[r2SCAN] ordered Zr0.5Ti0.5Se2 (P-4m2), pressurized to 0.5 GPa: volume = 22.7 Å3/atom [experimental value: Zr0.5Ti0.5Se2 (P2/m) at ambient pressure: volume 23.13 Å³/atom (diffraction)]
[PBE] hcp Fe (P63/mmc), -1.5% uniaxial strain along [11-20] (remark: doubtful): volume = 10.1 Å3/atom [experimental value: unstrained Fe (Im-3m): volume 11.64 Å³/atom (10 K, diffraction)]
[PBE] NbTe4 (P4/mcc): volume = 30.2 Å3/atom [experimental value: volume 28.88 Å³/atom (diffraction)]
[LDA] HfSi2 (Immm): volume = 15.4 Å3/atom [experimental value: HfSi2 (Cmcm): volume 16.23 Å³/atom (diffraction)]
[PET-OMat-S (machine-learned potential)] Cu, +3% strain applied along the [111] axis: volume = 12.0 Å3/atom [experimental value: unstrained Cu (Fm-3m): volume 11.81 Å³/atom (diffraction)]
[MACE-MPA-0 (machine-learned potential)] MgNi3O4 (R-3m): volume = 9.6 Å3/atom
[PBEsol] NiCoB (Fmmm), pressurized to 8 GPa: volume = 8.2 Å3/atom
[PET-OMat-S (machine-learned potential)] RuAg3Co2 (P2/m): volume = 15.1 Å3/atom
[rev-vdW-DF2] cubic perovskite TaSrO3: volume = 13.1 Å3/atom
[MACE-MPA-0 (machine-learned potential)] VBiPb2O6 (P4/mmm) (remark: not the ground state): volume = 14.8 Å3/atom [experimental value: VBiPb2O6 (Pc): volume 16.36 Å³/atom (diffraction)]
[SevenNet-0 (machine-learned potential)] Hf2BiKO6 (Pmm2), +1.5% strain applied along the [010] axis: volume = 14.5 Å3/atom
[PET-OMat-S (machine-learned potential)] Fe3Ni (P4/mmm): volume = 11.6 Å3/atom
[LDA] rock-salt YbSe (Fm-3m): volume = 22.5 Å3/atom [experimental value: volume 22.67 Å³/atom (diffraction)]
[LDA] SnHfPb2O6 (P4/mmm), pressurized to 10 GPa: volume = 12.8 Å3/atom
[PBE] Li2RuAl (F-43m): volume = 13.4 Å3/atom
[LDA] N2OBr (R-3m): volume = 13.5 Å3/atom